Calculated properties

β-quartz GeO$_2$ in P6$_2$22
functional: PBEsol
cell volume per atom: 16.4 Å³/atom
experimental value: GeO2 (P42/mnm): volume 9.26 Å³/atom (diffraction)

Nb$_2$CN in P-3m1, P-3m1 atomic arrangement with 8% mixed pairs
functional: PET-OMat-S (machine-learned potential)
cell volume per atom: 11.1 Å³/atom

SnPbS$_2$ in R-3m
functional: CHGNet 0.3.0 (machine-learned potential)
cell volume per atom: 26.1 Å³/atom

Al$_2$Ga$_3$InSb$_6$ in Cm
functional: PET-MAD-S 1.6 (machine-learned potential)
cell volume per atom: 30.1 Å³/atom

ReW$_3$O$_{12}$ in Im-3m
functional: PBE
cell volume per atom: 14.0 Å³/atom

Zr$_2$CN in R-3m, under uniaxial strain of -2.25% in the [11-20] direction
functional: PET-OMAD-S (machine-learned potential)
cell volume per atom: 12.1 Å³/atom

Pb$_3$CuZr$_5$ in P6$_3$/mcm
functional: PBE
cell volume per atom: 22.1 Å³/atom

Rh$_3$La in R-3m, 9 GPa
functional: PBEsol
cell volume per atom: 16.8 Å³/atom
experimental value: Rh3La (R-3m) at ambient pressure: volume 18.06 Å³/atom (diffraction)

Mg2Zn3O5 in R-3m
functional: LDA
cell volume per atom: 9.2 Å³/atom

SnGeSe$_4$ in P-3m1, under uniaxial strain of +1.2% in the [0001] direction
functional: rev-vdW-DF2
cell volume per atom: 24.6 Å³/atom

MnK$_2$Se$_2$O$_7$ in P-42$_1$m
functional: PBE+U
cell volume per atom: 18.8 Å³/atom

PtTe in P6$_3$/mmc
functional: SevenNet-0 (machine-learned potential)
cell volume per atom: 22.3 Å³/atom
experimental value: volume 19.93 Å³/atom (diffraction)

WSSe in R3m
functional: PET-OMAD-S+D3(BJ) (machine-learned potential)
cell volume per atom: 17.6 Å³/atom

Zn$_3$Na$_2$Te$_4$ in P-43m
functional: MACE-MPA-0 (machine-learned potential)
cell volume per atom: 31.5 Å³/atom

Ge$_2$Sb$_2$Se$_5$ in Cm
functional: r2SCAN
cell volume per atom: 26.7 Å³/atom

HfZrTi2Se8 in C222, -0.75% biaxial strain in the (010) plane
functional: PET-OMat-S+D3(BJ) (machine-learned potential)
cell volume per atom: 23.1 Å³/atom